When P substituting for S (next to 2 Ac, 3 Na and 1 Y) in monoclinic Na₂AcYS₄ [P2/m] (site fraction 1/16) is calculated with HSE06, the computed largest Eg near the Fermi energy is 1.466 eV, the computed HOMO-LUMO gap is 0.979 eV and the total magnetic moment per cell is 1 μB.

When K substituting for Rb in tetragonal Rb₂ZrBr₆ [I4/m] (site fraction 1/8) is calculated with evGW@r2SCAN, the computed largest Eg near the Fermi energy is 5.901 eV and the computed HOMO-LUMO gap is 5.901 eV.

We ran HSE06 on Al substituting for Zn in orthorhombic ZnGa₂O₄ [Imma] (site fraction 1/4) and found that its computed largest Eg near the Fermi energy is 2.933 eV and its computed HOMO-LUMO gap is 0.000 eV.

We ran HSE06 on triclinic Rb₄CuSi₂O₇ [P1̄] and found that its computed largest Eg near the Fermi energy is 3.656 eV, its computed HOMO-LUMO gap is 3.656 eV and its largest atomic spin magnetic moment is 0.687 μB.

We ran SCAN on monoclinic Cd₅HgS₃Se₃ [Cm] and found that its computed largest Eg near the Fermi energy is 0.801 eV and its computed HOMO-LUMO gap is 0.801 eV.

When Cd substituting for In in ZrAuIn [F-43m] (1 in 8) is calculated with r2SCAN (remark: doubtful: the moment doesn't fit the electron count, so bands are partly filled on this k-mesh), the computed largest Eg near the Fermi energy is 0.481 eV and the computed HOMO-LUMO gap is 0.000 eV.

We ran HSEsol on triclinic AgZn₃InS₅ [P1] and found that its computed largest Eg near the Fermi energy is 2.334 eV and its computed HOMO-LUMO gap is 2.334 eV.

We ran HSE06 on Bi substituting for Ta (3-fold site) in trigonal Ba₅Ta₄O₁₅ [P3̄m1] (site fraction 1/4) and found that its computed largest Eg near the Fermi energy is 3.349 eV and its computed HOMO-LUMO gap is 3.349 eV. When undoped Ba5Ta4O15 (P-3m1) is measured, the band gap is 3.98 eV (powder, UV-vis diffuse reflectance).

When Ti substituting for Hf in a sheet of HfS₂ (6.25% Ti doping) is calculated with HSE06, the computed largest Eg near the Fermi energy is 1.996 eV and the computed HOMO-LUMO gap is 1.996 eV.

We ran HSE06 on a neutral Ga-site vacancy (site 2 of 3) in monoclinic InGa₃Al₂Sb₆ [C2] (36-site supercell) and found that its computed largest Eg near the Fermi energy is 0.702 eV and its computed HOMO-LUMO gap is 0.000 eV.

We ran HSE06 on a neutral Mo-site vacancy (site 1 of 4) in triclinic MoO₃ [P1] (32-site supercell) and found that its computed largest Eg near the Fermi energy is 2.238 eV and its computed HOMO-LUMO gap is 2.238 eV. When undoped MoO3 (orthorhombic layered, Pnma) is measured, the band gap is 3.0 eV.

When monoclinic SnSSe [C2] is calculated with PBEsol, the computed largest Eg near the Fermi energy is 1.353 eV and the computed HOMO-LUMO gap is 1.353 eV. Experiment gives SnSSe (alloy, P-3m1) a band gap of 1.59 eV (nanostructure, diffuse reflectance).

When a neutral Al-on-Ga antisite (site 5 of 6) in monoclinic Ga₆AlBAs₈ [Pm] (64-site supercell) is calculated with HSE06, the computed largest Eg near the Fermi energy is 1.021 eV and the computed HOMO-LUMO gap is 1.021 eV.

When a 2D sheet of Mo₂SSe₂Te is calculated with HSE12s, the computed largest Eg near the Fermi energy is 1.693 eV and the computed HOMO-LUMO gap is 1.693 eV.

When monoclinic Ag₂SiTe₃ [Cc] is calculated with PBE0, the computed largest Eg near the Fermi energy is 1.735 eV and the computed HOMO-LUMO gap is 1.735 eV.

We ran HSE12s+SOC on Cd2P2O7 [P-1] and found that its computed largest Eg near the Fermi energy is 5.120 eV and its computed HOMO-LUMO gap is 5.120 eV.

We ran HSE06 on a neutral Se vacancy (site 7 of 7) in WMo3Se7Te [Pm] (24-atom cell) and found that its computed largest Eg near the Fermi energy is 0.502 eV and its computed HOMO-LUMO gap is 0.502 eV.

When S substituting for As (site 4 of 8) in monoclinic In₃Ga₂Al₃As₈ [Cm] (site fraction 1/24) is calculated with HSE06, the computed largest Eg near the Fermi energy is 0.383 eV and the computed HOMO-LUMO gap is 0.000 eV.

When a neutral Ga-site vacancy in tetragonal Ga₂Al₃Sb₅ [I4̄m2] (30-site supercell) is calculated with HSE06, the computed largest Eg near the Fermi energy is 1.069 eV and the computed HOMO-LUMO gap is 0.000 eV.

We ran HSE06 on Hg substituting for Ag in tetragonal AgZn₂AlTe₄ [I4̄2m] (site fraction 1/4) and found that its computed largest Eg near the Fermi energy is 1.602 eV and its computed HOMO-LUMO gap is 0.000 eV.

We ran AM05 on P substituting for N (site 1 of 3) in triclinic NaC₄N₃ [P1̄] (site fraction 1/18) and found that its computed largest Eg near the Fermi energy is 2.602 eV and its computed HOMO-LUMO gap is 2.602 eV.

We ran DD-RSH-CAM on a neutral Sr vacancy in Sr2HgO2Br2 [C2/m] (28-atom cell) (remark: doubtful) and found that its computed largest Eg near the Fermi energy is 3.726 eV.

When Cd substituting for Ga (site 4 of 6) in trigonal Ga₃P₂As [P3m1] (site fraction 1/18) is calculated with PBEsol, the computed largest Eg near the Fermi energy is 0.676 eV and the computed HOMO-LUMO gap is 0.000 eV.

When Zn substituting for Cd (site 3 of 3) in trigonal CdI₂ [P3̄m1] (site fraction 1/12) is calculated with rev-vdW-DF2, the computed largest Eg near the Fermi energy is 2.045 eV and the computed HOMO-LUMO gap is 2.045 eV. In the lab, CdI2 (4-layer polytype, P-3m1) shows a band gap of 2.93 eV (film, 250 nm, 295 K, optical absorption).

We ran LDA on Zn substituting for Al (site 3 of 4) in rhombohedral Al₂PAs [R3] (site fraction 1/16) and found that its computed largest Eg near the Fermi energy is 0.597 eV and its computed HOMO-LUMO gap is 0.000 eV.

When Ge substituting for O (site 1 of 4) in CaGa4O7 [C2/c] (1 in 14) is calculated with r2SCAN, the computed largest Eg near the Fermi energy is 1.685 eV and the computed HOMO-LUMO gap is 1.353 eV.

We ran SCAN+rVV10 on triclinic Pb₈S₄Se₃Te [P1̄] and found that its computed largest Eg near the Fermi energy is 0.635 eV and its computed HOMO-LUMO gap is 0.635 eV.

We ran HSE06 on a neutral S-site vacancy in tetragonal Pt₂SSe [P4̄m2] (32-site supercell) and found that its computed largest Eg near the Fermi energy is 1.196 eV and its computed HOMO-LUMO gap is 1.196 eV.

When Ti substituting for Sb in monoclinic Na₂ScSbTe₄ [P2/m] (site fraction 1/4) is calculated with PBEsol (remark: doubtful), the computed largest Eg near the Fermi energy is 0.636 eV and the computed HOMO-LUMO gap is 0.000 eV.

When Si substituting for As (site 4 of 4) in orthorhombic InGa₆As₇ [Imm2] (site fraction 1/14) is calculated with HSE06, the computed largest Eg near the Fermi energy is 0.987 eV and the computed HOMO-LUMO gap is 0.000 eV.

We ran r2SCAN+rVV10 on In substituting for Li in LiLa2FeO6 [R-3] (1 in 4) (remark: not the ground state) and found that its computed largest Eg near the Fermi energy is 0.690 eV and its computed HOMO-LUMO gap is 0.000 eV.

When Te substituting for Se (site 1 of 2) in orthorhombic Cd₄SSe₃ [Pmn2₁] (site fraction 1/12) is calculated with PBEsol, the computed largest Eg near the Fermi energy is 0.653 eV and the computed HOMO-LUMO gap is 0.653 eV.